Simulation summary

With PET-MAD-S 1.6+D3(BJ) (machine-learned potential), we obtain for ordered HgSe<sub>0.75</sub>S<sub>0.25</sub> in Cm a volume per atom of 26.7 Å³/atom. In the lab, Cu2ZnSiS4 (Pmn21) shows a volume of 18.26 Å³/atom (296 K, diffraction). With HSE06, we obtain for wurtzite-stannite copper zinc silicon sulfide a volume per atom of 18.3 Å³/atom. As measured, PtSn (P63/mmc) has a volume of 19.81 Å³/atom (diffraction). With MS0, we obtain for PtSn in Pm-3m a volume per atom of 18.0 Å³/atom. With rev-vdW-DF2, we obtain for HgSiS in P3m1 a volume per atom of 23.5 Å³/atom. Calculations on Au<sub>2</sub>Cu in Cmcm (+1% (001) biaxial strain) with PET-MAD-S 1.6 (machine-learned potential) yield a volume per atom of 15.9 Å³/atom. With PET-OMat-S (machine-learned potential), we obtain for La2Zn5In3 in P-4m2 a volume per atom of 22.7 Å³/atom. With LDA, we obtain for Rb<sub>3</sub>SbSeTe<sub>3</sub> in R3m a volume per atom of 36.7 Å³/atom. With PBEsol, we obtain for Be<sub>2</sub>CuGaTe<sub>4</sub> in I-42m a volume per atom of 24.4 Å³/atom. With r²SCAN, we obtain for V<sub>2</sub>Ir<sub>3</sub>Zn in P4/mmm a volume per atom of 13.8 Å³/atom. Calculations on ScTa2Ga4 in I4/mmm (-1.5% biaxial strain in the (001) plane) with LDA+SOC yield a volume per atom of 16.0 Å³/atom. With EAM (force field), we obtain for Co<sub>2</sub>Cu in P2/m a volume per atom of 11.3 Å³/atom. Calculations on Sr<sub>4</sub>CuAuBi<sub>2</sub> in P4/mmm with MN15 yield a volume per atom of 31.7 Å³/atom. With HSE06, we obtain for Cd<sub>5</sub>Sn<sub>3</sub> in P4/mmm (remark: doubtful: it relaxed to a cell whose proportions differ from the given one's by over 8%) a volume per atom of 24.7 Å³/atom. Experiment gives PbSnO3 (Fd-3m) a volume of 15.39 Å³/atom (diffraction). With r²SCAN, we obtain for lead metastannate (PbSnO<sub>3</sub>) in P4mm a volume per atom of 13.8 Å³/atom. Calculations on AlB3Sb4 in R3m with PET-OMat-S (machine-learned potential) yield a volume per atom of 20.9 Å³/atom. Calculations on Ca<sub>2</sub>AlSbO<sub>6</sub> in Fm-3m with MACE-MPA-0 (machine-learned potential) yield a volume per atom of 11.6 Å³/atom.